HfW (Cmmm), (100) surface, 11.7 Å thick layer by DFT-LDA -> work function 3.92 eV
CoAg (P-6m2), (11-20) surface, 9.5 Å film by GGA-PBE -> work function 4.22 eV
CoFe (P-6m2), (11-20) surface, 4.9 Å film by GGA-PBEsol (remark: doubtful) -> work function 3.75 eV
ScTaB₂ (Pmn2₁), (100) surface, 9.4 Å thick layer by GGA-PBEsol -> work function 3.66 eV
TiSi₂, slab cut parallel to the (001) plane, ~8 Å thick by GGA-PBEsol -> work function 3.80 eV
HfZrTi₂N₂ (Cmmm), (100) surface, 3.5 Å thick layer by r2SCAN meta-GGA -> work function 3.78 eV
Co₂B (I4/mcm), (101) surface, 4.8 Å thick layer by GGA-PBE -> work function 4.74 eV
CuSe (F4̄3m), (110) surface, 5.7 Å thick layer by r2SCAN meta-GGA -> work function 5.82 eV
FePd (R3̄m), (112̄0) surface, 6.7 Å thick layer by GGA-PBEsol -> work function 4.51 eV
WMoGe₂Si₂ (Cmmm), (100) surface, 4.7 Å thick layer by r2SCAN meta-GGA -> work function 4.74 eV
Zr2AlC MAX phase (P63/mmc), (11-20) surface, 4.9 Å film by GGA-PBE -> work function 2.98 eV
L11 NiCu (R3̄m), (101̄0) surface, 5.7 Å thick layer by r2SCAN meta-GGA (remark: doubtful) -> work function 4.65 eV
La₂Sb (I4/mmm), (100) surface, 4.7 Å thick layer by GGA-PBE -> work function 2.73 eV
3R-NbSe₂, two-dimensional structure, 3-layer-thick film by DFT-LDA -> work function 5.95 eV; vs measured: NbSe2 (P63/mmc): work function = 5.9 eV
Nb, (001) film, about 10 Å thick by r2SCAN meta-GGA -> work function 3.56 eV
TiRuO₄, slab cut parallel to the (010) plane, approximately 13 Å in thickness, {110}-oriented with respect to the parent tetragonal axes by WC -> work function 5.56 eV
NiAs-type SnCu (P63/mmc), (10-10) surface, 10.6 Å film by PBE+D3(BJ) -> work function 4.32 eV
LaNiSi (I4₁md), (100) surface, 10.5 Å thick layer by r2SCAN meta-GGA -> work function 3.34 eV
orthorhombic TiNiSi (Pnma), (001) surface, 13.9 Å thick layer by DFT-LDA -> work function 3.98 eV
Ti₂NbN₃ (Immm), (001) surface, 4.5 Å thick layer by r2SCAN meta-GGA -> work function 3.28 eV
Cu₃Al (P2₁/m), (010) surface, 6.7 Å thick layer by r2SCAN meta-GGA -> work function 4.28 eV
Co2Al5 (C2/m), (100) surface, 12.6 Å film by GGA-PBE -> work function 4.31 eV
BaMn₂As₂ (I4/mmm), (101) surface, 7.5 Å thick layer by GGA-PBE (remark: not the ground state) -> work function 3.80 eV
Ti2HfCN2 (P-3m1), (10-10) surface, 8.0 Å film by WC -> work function 3.69 eV
InP, slab cut parallel to the (001) plane, thickness ≈ 14 Å, Al substituted for the outermost In by DFT-LDA -> work function 5.07 eV
Ta₃Ge₂Si₄ (C2), (001) surface, 20.0 Å thick layer by PW91 -> work function 4.36 eV
PdSn₄ (Ccce), (110) surface, 8.6 Å thick layer by GGA-PBEsol -> work function 4.28 eV
CdI2-type FeI₂, two-dimensional structure, 2-layer-thick film by rev-vdW-DF2 -> work function 5.15 eV
Mo, slab cut parallel to the (111) plane, thickness ≈ 13 Å, Nb substituted for the outermost Mo by GGA-PBE -> work function 3.49 eV
MoNi, slab cut parallel to the (110) plane, around 11 Å thick, {100} surface in the parent cubic setting, substitutional Ag on the outermost Ni sites by GGA-PBEsol -> work function 4.78 eV
PdNiSi2 (P21), (100) surface, 4.5 Å film by GGA-PBEsol -> work function 4.89 eV
Si₂CGe (R3m), (112̄0) surface, 7.1 Å thick layer by PW91 -> work function 4.57 eV